DFT results

When ZnSiSb2 (R3m) is calculated with MACE-MPA-0 (machine-learned potential), the V/N is 29 Å³/atom.

We ran GGA-PBEsol on an isolated sheet of CdSnO<sub>2</sub> and found that its theoretical bandgap energy is 1.8 eV.

We ran MACE-MPA-0 (machine-learned potential) on Ni<sub>4</sub>NbTi (F-43m) and found that its lowest optical-branch frequency at the BZ center (negative for an imaginary mode) is 56.77 cm^-1.

When GeSSe (P3m1) is calculated with DFT-LDA, the polycrystalline shear modulus in the Voigt-Reuss-Hill approximation is 20.77 GPa, the aggregate Young's modulus Y (VRH) is 53.80 GPa, the elastic stiffness coefficient c<sub>11</sub> is 121.9 GPa, the elastic stiffness coefficient c<sub>12</sub> is 48.99 GPa, the elastic stiffness coefficient c<sub>13</sub> is 26.95 GPa and the elastic stiffness coefficient c<sub>33</sub> is 34.72 GPa.

When In<sub>2</sub>ZnSiO<sub>6</sub> (I4/m) is calculated with DFT-LDA (remark: doubtful), the hole effective mass (harmonic mean over directions) is 1.369 mₑ.

We ran SevenNet-l3i5 (machine-learned potential) on rutile NiF2 (P42/mnm) and found that its bulk modulus B is 118 GPa. Measurements on NiF2 (P42/mnm) find a bulk modulus of 120.7 GPa (adiabatic).

When Cu<sub>2</sub>Cl<sub>3</sub> (R-3c) is calculated with DFT-LDA, the DOS within ~0.2 eV of E<sub>F</sub> is 0.925 states/eV per atom, the spin polarisation near the Fermi level is -28.75 % and the highest spin moment of any atom is 0.233 μB.

When AlFeCo<sub>2</sub> (Fm-3m) (+1.5% strain along [001], no Poisson relaxation) is calculated with WC, the total magnetic moment per atom is 1.2 μB/atom. When unstrained AlFeCo2 (Fm-3m) is measured, the saturation moment per atom is 1.175 μB (polycrystal, 10 K, M-H loop).

We ran GGA-PBEsol on Ta3FeS6 (P6322) (-1.5% uniaxial strain along [0001]) and found that its DOS within ~0.4 eV of E<sub>F</sub> is 0.361 states/eV per atom, its spin polarisation near the Fermi level is 2.47 %, its highest spin moment of any atom is 0.309 μB, its strain energy E<sub>s</sub> is 2.236 meV per atom and its stress along the uniaxial loading direction (positive for tension) is -2.868 GPa.

When Al<sub>3</sub>P<sub>2</sub>As (P3m1) is calculated with DFT-LDA, the V/N is 21 Å³/atom.

We ran HSE06@PBE on MoBaS<sub>4</sub> (I4<sub>1</sub>/a) and found that its theoretical minimum direct band gap is 1.965 eV.

We ran r²SCAN on B4 MgO (under uniaxial strain of +2.4% in the [0001] direction) and found that its V/N is 12 Å³/atom. In the lab, unstrained MgO (Fm-3m) shows a volume of 9.33 Å³/atom (diffraction).

We ran GGA-PBE on V<sub>2</sub>CuMnO<sub>7</sub> (C2) and found that its total magnetic moment per atom is 0.4 μB/atom.

When Mo<sub>4</sub>S<sub>4</sub>Se<sub>3</sub>Te (P3m1) is calculated with PBE+D3(BJ), the V/N is 19 Å³/atom.

When an isolated sheet of SnScSbSe<sub>4</sub> is calculated with MACE-MPA-0 (machine-learned potential), the average in-plane Young's modulus of the sheet is 60.62 N/m.

When 3R-WS<sub>2</sub> is calculated with vdW-DF-cx, the V/N is 18 Å³/atom. Experimentally, it has a volume of 17.74 Å³/atom (diffraction).

When Al<sub>2</sub>NP (P-3m1) is calculated with rVV10, the lowest optical-branch frequency at the BZ center (negative for an imaginary mode) is 126.4 cm^-1.

We ran GGA-PBE on ZrAl (Pm-3m) (on the lattice of ZrRh) and found that its mean nearest-neighbour distance is 2.854 Å and its average nearest-neighbor distance at the 8-coordinate Al site is 2.854 Å.

We ran rev-vdW-DF2 on MnGeCl6 (R3) and found that its V/N is 24 Å³/atom.

When AgK<sub>5</sub>S<sub>3</sub> (P-62m) (+1.5% (0001) biaxial strain) is calculated with DFT-LDA, the strain energy E<sub>s</sub> is 3.015 meV per atom and the avg. in-plane stress (+ = tension) is 1.034 GPa.

When Cr<sub>2</sub>CuS<sub>4</sub> (P2/m) is calculated with GGA-PBEsol, the DOS within ~0.2 eV of E<sub>F</sub> is 0.499 states/eV per atom, the spin polarisation near the Fermi level is 84.85 %, the highest spin moment of any atom is 2.595 μB and the E − E(Fd-3m) is 86.21 meV per atom.

When NbNO (C2/m) is calculated with PBE0@PBE, the theoretical bandgap energy is 3.7 eV. In experiments on NbNO (P21/c), the optical gap is 2.1 eV (at an unstated temperature, on a film).

We ran GGA-PBEsol on Li3Au (Fm-3m) and found that its bulk modulus B is 38 GPa.

We ran GLLB-SC on SiO2 (P6222) (+2.4% biaxial strain in the (10-10) plane, other dimensions held) (remark: doubtful: the differences between the cells may be largely numerical noise or rounding) and found that its hole effective mass (harmonic mean over directions) is 3.564 mₑ.

When Zr<sub>2</sub>BaSrO<sub>6</sub> (Fm-3m) is calculated with r²SCAN, the V/N is 15 Å³/atom.

We ran PBE0@PBE on a sheet of BiOI (+3% uniaxial strain along a shortest lattice vector, other dimensions held) and found that its electron affinity is 4.3 eV.

We ran GGA-PBEsol on Al<sub>2</sub>Hf<sub>4</sub>CN (P-3m1) (+1% (0001) biaxial strain) and found that its unit-cell parameter a is 3.236 Å, its c-axis lattice parameter is 14.11 Å, its D<sub>calc</sub> is 10.31 g/cm3, its mean nearest-neighbour distance is 2.415 Å, its shortest Al–X distance (X in the first shell) is 2.941 Å and its maximum distance from Al to its first-shell neighbors is 3.236 Å.

We ran PET-OMAD-S (machine-learned potential) on Mo<sub>4</sub>Ti<sub>4</sub>C<sub>5</sub> (Cm) (+2% (010) biaxial strain) and found that its strain energy E<sub>s</sub> is 11.78 meV per atom and its avg. in-plane stress (+ = tension) is 7.806 GPa.

We ran DFT-LDA on SnSi<sub>4</sub>C<sub>5</sub> (P3m1) (+1.6% (0001) biaxial strain) and found that its theoretical minimum direct band gap is 2.435 eV.

When Sc<sub>2</sub>AsPO<sub>8</sub> (I-4m2) (under uniaxial strain of +3% in the [100] direction) is calculated with optB88-vdW, the hole effective mass (harmonic mean over directions) is 2.931 mₑ.

We ran GGA-PBE on Cd<sub>2</sub>SeTe (P3m1) and found that its D<sub>calc</sub> is 5.429 g/cm3, its mean nearest-neighbour distance is 2.734 Å, its unit-cell parameter a is 4.532 Å, its c-axis lattice parameter is 7.419 Å and its average nearest-neighbor distance at the 4-coordinate Cd site is 2.780 Å.

We ran GGA-PBEsol on Pb8C5Ge3 (Pm) (at 10 GPa) and found that its V/N is 18 Å³/atom.